compound; symmetry; case; theory; result; experiment
baddeleyite (ZrO2); -; +0.8% biaxial strain in the (100) plane; DFT-PBE; calculated direct band gap 3.686 eV; unstrained ZrO2 (monoclinic, P21/c): smallest direct gap 5.3 eV (electron energy loss spectroscopy)
monoclinic GeSi5N8; Pm; -; PET-OMAD-S+D3(BJ) (machine-learned potential); volume 11 Å³/atom; -